Simulation summary

As measured, Mg2Si (Fm-3m) has a smallest direct gap of 2.1 eV (fluorite, Γ15 to Γ1 transition, from optical spectra) and a density of 2 g/cm³ (293 K, approximate value). When Mg2Si in Fm-3m, #225 is calculated with r2SCANh, the calculated direct gap Eg^dir is 2.90 eV, the density is 2.01 g/cm^3 and the energy above the convex hull of competing phases is -89 meV atom⁻¹.
We ran r2SCAN on Tm6MnGe2S14 in P3, #143 and found that its volume per atom is 20.5 Å³/atom.
We ran HSE06 on Lu3Au3Sb4 in I-43d, #220 and found that its volume per atom is 23.5 Å³/atom.
In the lab, GeSe (Pnma) shows a formation enthalpy of -50.3 kJ/mol (298.15 K). When GeSe in Cmcm, #63 is calculated with r2SCAN+D4, the formation energy per atom is -0.22 eV per atom.
When Ca2Ni2Cu in Cmce, #64 is calculated with r2SCAN+rVV10, the median-to-maximum ratio of the plasma frequencies along the three principal axes is 0.79, the solar absorptance of a flat surface is 44 %, the daylight transmittance at a film thickness of 10 nm is 29 %, the −ε1/ε2 at 633 nm is 0.07, the reflectivity at 633 nm is 52 % and the absolute reflectance anisotropy between polarizations at 633 nm is 16 points.
We ran r2SCAN on Pr2Ni3Si5 in Ibam, #72 and found that its density is 6.25 g/cm^3, its energy above the convex hull of competing phases is -2 meV atom⁻¹ and its electronic DOS g(EF) is 0.25 per eV per atom.
We ran r2SCAN on the (101) surface of L10 MnGa in P4/mmm and found that its γ_surf is 1.14 J/m2.
Experiment gives HfW2 (Fd-3m) a volume of 18.28 Å³/atom (diffraction). We ran r2SCAN on C15 HfW2 in Fd-3m, #227 and found that its volume per atom is 18.2 Å³/atom.
When Zr5O2N in C2/c, #15 is calculated with r2SCAN, the volume per atom is 15.0 Å³/atom.
We ran r2SCAN on the (110) surface of Mn8Rh in I4/mmm and found that its γ_surf is 1.93 J/m2.
We ran r2SCAN on the (0001) facet of Ta3GeC2 in P63/mmc, #194 and found that its γ_surf is 1.86 J/m2.
We ran r2SCAN on ordered Ga0.75Al0.25N in P3m1, #156 and found that its total magnetic moment per atom is 0.00 μ_B/atom.